tetragonal Co2TaMg (P4/mmm) was studied in WC, where its net spin moment equals 0.24 μ_B/atom.

tetragonal GaMnGe (P4/nmm) (-3.6% biaxial strain parallel to (100), zero out-of-plane strain) was studied in DFT-r2SCAN, where its net spin moment equals 0.86 μ_B/atom. Experiment gives unstrained GaMnGe (Cu2Sb type, P4/nmm) a saturation moment per atom of 0.553 μB.

tetragonal Sn3Mn4Ca4Ge (I4mm) was studied in DFT (LDA) (remark: not the ground state), where its net spin moment equals 1.00 μ_B/atom.

tetragonal Zr2Pr2O5S2 (I4/mmm) was studied in DFT-HSE06, where its net spin moment equals 0.36 μ_B/atom.

B2 cobalt monosilicide (uniaxially strained by -0.5% along [001]) was studied in PBEsol+SOC, where its net spin moment equals 0.24 μ_B/atom.

cubic Cu2Rh (Fd-3m) was studied in MS2, where its net spin moment equals 0.20 μ_B/atom.

Within DFT-HSE06, YRuO3 (Pnma) (+2.4% biaxial strain in the (010) plane, other dimensions held) is found to have a net spin moment of 0.20 μ_B/atom.

Within rVV10, trigonal MnPb2I6 (P-31m) is found to have a net spin moment of 0.56 μ_B/atom.

hexagonal thallium cobalt trichloride (P6_3/mmc) (-2.4% (10-10) biaxial strain) was studied in TM, where its net spin moment equals 0.57 μ_B/atom.

tetragonal AgOsO4 (I-4) was studied in DFT-PBEsol, where its net spin moment equals 0.11 μ_B/atom.

AuO2F6 (P-1) was studied in r²SCAN+D3(BJ), where its net spin moment equals 0.11 μ_B/atom.

tetragonal SnMnAg2Se4 (I-42m) (cell parameters taken from Ag2CdSnSe4) was studied in DFT-HSE06, where its net spin moment equals 0.62 μ_B/atom.

Within DFT-HSE06, tetragonal Co2YP2 (I4/mmm) (-2.4% (100) biaxial strain) is found to have a net spin moment of 0.35 μ_B/atom.

rhombohedral CuCo3MnZr (R3m) was studied in AM05, where its net spin moment equals 0.77 μ_B/atom.

Within DFT-r2SCAN, LiBa2TiO6 (Fm-3m) (on the lattice of LiBa2RuO6) (remark: doubtful: two programs disagree under PBEsol) is found to have a net spin moment of 0.30 μ_B/atom.

Within HISS, La2CoNiO6 (R-3) (+3.6% shear strain between [11-20] and [1-100]) is found to have a net spin moment of 0.30 μ_B/atom.

Within AM05, B20 manganese monosilicide (P2_13) is found to have a net spin moment of 0.49 μ_B/atom. Experimentally, it has a saturation moment per atom of 0.2 μB (cubic B20, single crystal, SQUID magnetometry).

Mn3V2O8 (P-1) (on the lattice of Zn3V2O8) was studied in DFT-r2SCAN, where its net spin moment equals 1.15 μ_B/atom.

Within rSCAN, ScCo3B (Pm-3m) is found to have a net spin moment of 0.22 μ_B/atom.

Within BEEF-vdW, trigonal Pd9AlMn2 (P-3m1) is found to have a net spin moment of 0.75 μ_B/atom.

Within rVV10, monoclinic GaInMo2O6 (Pm) is found to have a net spin moment of 0.40 μ_B/atom.

tetragonal ZnNi2V (P4/mmm) (cell parameters taken from VRu2Zn) was studied in DFT (LDA), where its net spin moment equals 0.24 μ_B/atom.

Within r²SCAN+SOC, VPd2Al (Fm-3m) (remark: not the ground state) is found to have a net spin moment of 0.59 μ_B/atom.

tetragonal Ir2GdSi2 (I4/mmm) (+2% biaxial strain parallel to (001), zero out-of-plane strain) was studied in DFT-PBEsol, where its net spin moment equals 0.00 μ_B/atom.